Computed values

## Pb2SnTiO6 (Pmm2, #25)
HSEsol results
calculated min. direct gap: 3.345 eV

## ZrCl4 (P2/c, #13)
r2SCAN+rVV10 results
calculated min. direct gap: 3.989 eV

## NaMgF3 (Pm-3m)
r²SCAN results
ε∞ (isotropic average): 1.873
n∞ (orientational average): 1.368
double refraction (ne − no): 0.000
measured: NaMgF3 (neighborite, Pnma): size of the birefringence = 0.003 (at 589 nm); NaMgF3 (orthorhombic perovskite (neighborite), Pnma): refractive index = 1.364 (at 589 nm)

## VHfTaSe6 (P3m1, #156), +3% equibiaxial strain in (0001)
LDA results
total magnetic moment per atom: 0.12 μB per atom

## Au2In3Sn (R3m, #160), under uniaxial strain of +0.5% in the [1-100] direction
PET-OMAD-S (machine-learned potential) results
energy difference ΔE with respect to the unstrained lattice: 0.053 meV/atom
σ (uniaxial, tension positive): 0.158 GPa

## ordered In0.25Ga0.75Se0.75S0.25 (P3m1, #156)
LDA results
hole conductivity effective mass (directional harmonic mean): 0.174 m_e

## fcc Hf
rev-vdW-DF2 results
volume per atom: 22.2 Å³ per atom
measured: Hf (P63/mmc): volume = 22.38 Å³/atom (diffraction)

## PtPd2Ni5Si8 (Pm), -3% biaxial strain in the (100) plane
PBEsol results
cell length a: 5.471 Å
b lattice parameter: 3.288 Å
lattice constant c: 11.15 Å
mass per unit volume: 7.667 g/cm3
average nearest-neighbor distance ⟨dNN⟩: 2.293 Å
shortest Pt–neighbor distance in the first coordination shell: 2.371 Å